1. IBr (iodine bromide) in P2$_1$/c, no. 14, at a pressure of 2 GPa: HSE06+D3(BJ) (remark: doubtful: it relaxed to a cell whose proportions differ from the given one's by over 8%; without LO-TO splitting) highest Γ-point phonon frequency 249 cm-1
2. Al$_3$AsSb$_2$ in P3m1, no. 156, biaxially strained by -2.4% in the (0001) plane: GGA-PBEsol (remark: without LO-TO splitting) highest Γ-point phonon frequency 364 cm-1
3. ZrNbN$_2$ in Pmma, no. 51: SevenNet-0 (machine-learned potential) (remark: without LO-TO splitting) highest Γ-point phonon frequency 601 cm-1
4. normal spinel magnesium aluminum oxide: r2SCAN meta-GGA (remark: without LO-TO splitting) highest Γ-point phonon frequency 775 cm-1; vs lab value: highest zone-centre phonon = 768 cm⁻¹ (cubic spinel, single crystal, confocal Raman)
5. ordered Rb0.5K1.5ZnAsH in Pm, uniaxial strain ε = -3.6% along [001]: r2SCAN meta-GGA (remark: without LO-TO splitting) highest Γ-point phonon frequency 1292 cm-1
6. La$_2$CoNiO$_6$ in R$\bar{3}$, no. 148: r2SCAN meta-GGA (remark: without LO-TO splitting) highest Γ-point phonon frequency 576 cm-1
7. Sr$_3$Bi$_2$Se$_6$ in R$\bar{3}$m, no. 166, -1.5% uniaxial deformation along [1$\bar{1}$00]: MACE-MPA-0+D3(BJ) (machine-learned potential) (remark: without LO-TO splitting) highest Γ-point phonon frequency 198 cm-1
8. YRe2Ga2C in P4/mmm, constrained to the YMn2Ga2C lattice: MACE-MPA-0 (machine-learned potential) (remark: without LO-TO splitting) highest Γ-point phonon frequency 731 cm-1
9. Zn3Pb2SiP6 in C2: GGA-PBEsol (remark: without LO-TO splitting) highest Γ-point phonon frequency 469 cm-1
10. CsCl-type ruthenium monosilicide in Pm$\bar{3}$m, no. 221: PET-OMAD-S (machine-learned potential) (remark: without LO-TO splitting) highest Γ-point phonon frequency 241 cm-1
11. Al$_3$Ni$_2$ in Immm, no. 71, biaxially strained by -2% in the (100) plane: r2SCAN meta-GGA (remark: without LO-TO splitting) highest Γ-point phonon frequency 404 cm-1
12. Li$_2$LaLuTe$_4$ in P2/m, no. 10: PET-MAD-S 1.6 (machine-learned potential) (remark: without LO-TO splitting) highest Γ-point phonon frequency 214 cm-1
13. epsilon-FeSi in P213, +2% biaxial strain in the (001) plane: PET-MAD-S 1.6 (machine-learned potential) (remark: without LO-TO splitting) highest Γ-point phonon frequency 455 cm-1; vs lab value: unstrained FeSi (cubic B20, P213): highest zone-centre phonon = 436 cm⁻¹ (Raman scattering)
14. YTiGe in P4/nmm, no. 129: r2SCAN meta-GGA (remark: without LO-TO splitting) highest Γ-point phonon frequency 275 cm-1
15. MgHg$_2$ZnTe$_4$ in R3m, no. 160: PET-OMAD-S (machine-learned potential) (remark: without LO-TO splitting) highest Γ-point phonon frequency 256 cm-1
16. MnAu$_2$ in Immm, no. 71, constrained to the MnPt$_2$ lattice: HSE06 hybrid DFT (remark: without LO-TO splitting) highest Γ-point phonon frequency 228 cm-1
17. In2Al3As3P2 in R3m, at 1.5 GPa: GGA-PBEsol (remark: without LO-TO splitting) highest Γ-point phonon frequency 451 cm-1
18. ZnCd$_2$Se$_3$ in Cc, no. 9: GGA-PBEsol (remark: without LO-TO splitting) highest Γ-point phonon frequency 210 cm-1
19. Ba$_2$Rh$_2$Zn in R$\bar{3}$m, no. 166: SevenNet-0 (machine-learned potential) (remark: doubtful: it relaxed to a cell whose proportions differ from the given one's by over 8%; without LO-TO splitting) highest Γ-point phonon frequency 220 cm-1
20. Zr$_2$PdBi$_3$ in P$\bar{4}$m2, no. 115: GGA-PBEsol (remark: without LO-TO splitting) highest Γ-point phonon frequency 170 cm-1
21. 1T-VSe2 in P-3m1, +2% uniaxial strain along [0001]: DFT-LDA (remark: doubtful; without LO-TO splitting) highest Γ-point phonon frequency 367 cm-1
22. Al$_2$B$_2$P$_3$Sb in R3m, no. 160: PET-MAD-S 1.6 (machine-learned potential) (remark: without LO-TO splitting) highest Γ-point phonon frequency 748 cm-1
23. Cu2WBr6 in R-3: rVV10 (remark: without LO-TO splitting) highest Γ-point phonon frequency 199 cm-1
24. Sc$_4$La$_3$BiO$_{12}$ in P1, no. 1, biaxially strained by -2% in the (001) plane: r2SCAN meta-GGA (remark: without LO-TO splitting) highest Γ-point phonon frequency 715 cm-1